## LiSmO₂ (space group Pnma, #62)
PBE results
remark: 4f levels left out
calculated bandgap: 4.4 eV

## CrSnF₄ (space group I4/mcm, #140)
r²SCAN+U results
volume per atom: 15 Å^3/atom

## SrTi2O5 (space group Pmmn)
DD-r²SCANH with spin-orbit coupling results
calculated bandgap: 6.0 eV

## Ni₂ZnSi (space group P2₁/m, #11)
r²SCAN results
volume per atom: 12 Å^3/atom

## hexagonal Mn₅Si₃ (space group P6₃/mcm, #193)
r²SCAN results
highest magnetic moment on any atom: 3.25 μB
μ0M: 1.62 T
absolute value of the spin polarization at EF: 8 %
E(lowest non-FM order) − E(FM): 95 meV per magnetic atom
experimental value: ordered moment 2.3 μB (for Mn, the largest of the sites' moments)

## Na₂MnCl₄ (space group P4₂/mmc, #131)
r²SCAN+U results
magnetic moment per atom: 0.0 Bohr magnetons per atom

## LaMgPdHg (space group Cmc2₁, #36)
PBE results
volume per atom: 24 Å^3/atom

## CsRb₃Se₂ (space group P-4m2, #115)
r²SCAN results
magnetic moment per atom: 0.0 Bohr magnetons per atom

## RbAsCl₄ (space group P-1, #2)
r²SCAN+rVV10 results
magnetic moment per atom: 0.0 Bohr magnetons per atom

## Ta2O5 (space group I41/amd)
r²SCAN results
ΔEf: -3.1 eV per atom
experimental value: Ta2O5 (phase not stated): formation enthalpy -2089.2 kJ/mol

## KSbF₆ (potassium hexafluoroantimonate) (space group I4/m, #87)
PBE0 results
ΔEf: -2.7 eV per atom

## Lu₃InO₆ (space group R-3, #148)
LDA results
ΔEf: -3.4 eV per atom

## monoclinic scandium oxide
r²SCAN results
magnetic moment per atom: 0.0 Bohr magnetons per atom

## RaPtO₃ (space group C2/m, #12)
vdW-DF3-opt2 results
magnetic moment per atom: 0.0 Bohr magnetons per atom

## LuTeF (space group Cmcm, #63)
r²SCAN+rVV10 results
ΔEf: -2.8 eV per atom

## CdF₂ (cadmium fluoride) (space group R-3m, #166)
r²SCAN+rVV10 results
shear modulus: 20 GPa
Young's modulus: 53 GPa
experimental value: CdF2 (Fm-3m): shear modulus 33 GPa

## MnZrO₃ (space group R-3, #148)
r²SCAN results
volume per atom: 12 Å^3/atom

## NaClO4 (space group I41/a), no spin
r²SCAN results
ΔEf: -0.6 eV per atom
experimental value: NaClO4 (orthorhombic, Cmcm): formation enthalpy -385.7 kJ/mol (298 K)

## VI₂Br (space group Cmcm, #63), kelvin: 600
PBEsol+DMFT on the frontier bands at 600 K, paramagnetic results
paramagnetic band gap from DMFT on the frontier bands: 0.00 eV
frontier-band DMFT long-time local moment: 1.9 μB
instantaneous on-site magnetic moment along a single axis from dynamical mean-field theory applied to the frontier bands: 1.97 μB

## Lu₃NiAl₃Ge₂ (space group P-62m, #189)
r²SCAN results
volume per atom: 18 Å^3/atom

## NaMnCrF₆ (space group P-31c, #163)
PBE results
density: 3.55 g/cm³
energy above the convex hull of competing phases: 33 meV/atom
atomization energy per atom: 4.37 eV per atom
experimental value: NaMnCrF6 (P321): density 3.52 g/cm³ (single crystal)

## hexagonal MnFeP (space group P-62m, #189)
r²SCAN results
density: 6.83 g/cm³
atomization energy per atom: 4.30 eV per atom
density of states at the Fermi level: 0.262 per eV per atom

## RbPdAuCl₄ (space group P4/mmm, #123)
r²SCAN results
highest magnetic moment on any atom: 0.66 μB
μ0M: 0.00 T
absolute value of the spin polarization at EF: 0.0 %
E(lowest non-FM order) − E(FM): -14 meV per magnetic atom

## Mn₂CrBrCl₅ (space group Cm, #8)
r²SCAN+U+rVV10 results
calculated min. direct gap: 1.51 eV

## Cs₃CoCl₅ (space group I4/mcm, #140)
r²SCAN+U+rVV10 results
volume per atom: 33 Å^3/atom
experimental value: volume 32.97 Å³/atom (diffraction)

## NaPN₂ (space group R-3m, #166)
r²SCAN results
ΔEf: -0.3 eV per atom

## KTiS2 (space group R-3m)
r²SCAN results
volume per atom: 21 Å^3/atom

## Ca₂FeTcO₆ (space group P2₁/c, #14)
r²SCAN results
ΔEf: -2.4 eV per atom

## LiBe₂(BO₃)Cl₂ (space group C2, #5)
r²SCAN+rVV10 results
shear modulus: 28.4 GPa
Young's modulus: 71.6 GPa

## TaMnSi (space group P-62m)
r²SCAN results
magnetic moment per atom: 0.0 Bohr magnetons per atom

## NaBePO₄ (sodium beryllium phosphate) (space group Cm, #8)
HSE06 results
calculated bandgap: 6.8 eV

## HfMn₃Rh₄ (space group Cmmm, #65)
r²SCAN results
magnetic moment per atom: 1.7 Bohr magnetons per atom